In2AgSe3I [Cm] / r2SCAN+rVV10 / magnetization M: 0.0 μ_B/atom
MnLaSi2 [Cmcm] / r²SCAN / magnetization M: 0.0 μ_B/atom; vs expt.: net moment = 0.45 μB/atom (extrapolated to infinite field, at 4.2 K, by magnetic measurements, on a polycrystal)
Ca2SbCl [R-3m] / r2SCAN+rVV10 / magnetization M: 0.0 μ_B/atom
In2AgS3I [Cm] / r2SCAN+rVV10 / magnetization M: 0.0 μ_B/atom
chalcopyrite GaAgSe2 [I-42d] / r²SCAN / magnetization M: 0.0 μ_B/atom
BeGa2S4 [I-42m] / r²SCAN / magnetization M: 0.0 μ_B/atom
Ga2BeSe4 [I-42m] / r²SCAN / magnetization M: 0.0 μ_B/atom